HfAg₅ in P-62m by r2SCAN meta-GGA -> density of states within about 0.2 eV of the Fermi level 0.608 states/eV per atom, Drude plasma energy (mean over directions) 4.982 eV, Drude plasma energy (in the basal plane) 5.005 eV, Drude plasma energy (along c) 4.937 eV, resistivity times mean free path, ρλ (mean over directions) 11.06 10⁻¹⁶ Ω m², resistivity times mean free path, ρλ (in the basal plane) 11.48 10⁻¹⁶ Ω m²
ZnCdOS in Cc by SG4 -> mean electron effective mass 0.09 m_e
Hf₂AlC in R3m by SevenNet-0 (machine-learned potential) -> bulk modulus 129 GPa
Ru₃Ir in Pmm2, at the lattice parameters of Ru₃Ni by HSE06 hybrid DFT -> theoretical band gap 0.0 eV
Ba₃Br₂Cl₄ in Amm2 by DFT (PBEsol) -> volume 30 Å³/atom
TiNbMoRu in F-43m by r2SCAN meta-GGA -> formation energy -0.4 eV/atom
ZnGa₂Se₄ in P-42m by r2SCAN meta-GGA (remark: without LO-TO splitting) -> highest zone-center phonon frequency 271 cm-1; vs experiment: ZnGa2Se4 (alloy, I-42m): highest zone-centre phonon = 260.4 cm⁻¹ (room-temperature Raman)
LaYO₃ in P-3m1, at a pressure of 2.5 GPa by evGW@r²SCAN -> theoretical smallest direct gap 6.195 eV
HgZn₃Se₂Te₂ in P3m1 by DFT (PBEsol) -> shear modulus (Hill average) 20.08 GPa, Young's modulus (Hill average) 53.33 GPa, elastic constant C11 76.64 GPa, elastic constant C12 38.94 GPa, elastic constant C13 33.59 GPa, elastic constant C33 102.0 GPa
SrRhP in P6₃/mmc by vdW-DF3-opt2 -> theoretical band gap 0.0 eV
Ba₂GeSe₄ in Ama2 by SevenNet-0 (machine-learned potential) -> lowest optical phonon at the zone centre (negative if imaginary) 25.23 cm⁻¹
Ni₂In₃ in P-3m1, biaxial ε_∥ = +1%, (11-20) plane by DFT (PBEsol) -> lowest optical phonon at the zone centre (negative if imaginary) 107.9 cm⁻¹
PtZn₂ in P-3m1 by DFT (PBEsol) (remark: doubtful) -> mean Fermi velocity 7.744 10⁵ m/s
MoZr3Nb2N6 in P-6m2 by HSE06 hybrid DFT -> formation energy -1.3 eV/atom
CaPt₃B₂ in P6/mmm by RPA@r²SCAN -> formation energy -0.5 eV/atom
In₅N₃As₂ in R-3m by HISS -> theoretical band gap 0.0 eV
Hf₂ZnGa₃ in R-3m by DFT-LDA -> density of states within about 0.2 eV of the Fermi level 0.404 states/eV per atom
Ca₂TaN₃ in C2/c by HSE06 hybrid DFT -> theoretical band gap 2.3 eV
delta-WN by r2SCAN meta-GGA -> density of states within about 0.4 eV of the Fermi level 0.517 states/eV per atom
GaBrI₂ in C2/m, at a pressure of 1.5 GPa by rVV10 -> volume 36 Å³/atom
B₇N₄P₃ in I-4m2 by evGW0@r²SCAN -> theoretical band gap 1.7 eV
Fr₂MoOI₅ in I4mm, uniaxially strained by -1.5% along [110] by r²SCANh (remark: not the ground state) -> volume 44 Å³/atom
BaPt₂Ga₂ in I4/mmm by r2SCAN meta-GGA -> density of states within about 0.2 eV of the Fermi level 0.508 states/eV per atom, Drude plasma energy (mean over directions) 5.402 eV, Drude plasma energy (in the basal plane) 6.116 eV, Drude plasma energy (along c) 3.570 eV, resistivity times mean free path, ρλ (mean over directions) 12.49 10⁻¹⁶ Ω m², resistivity times mean free path, ρλ (in the basal plane) 9.793 10⁻¹⁶ Ω m²
Sr₂Au in Pnnm, biaxial ε_∥ = +1.2%, (010) plane by HSE06 hybrid DFT (remark: without LO-TO splitting) -> highest zone-center phonon frequency 125 cm-1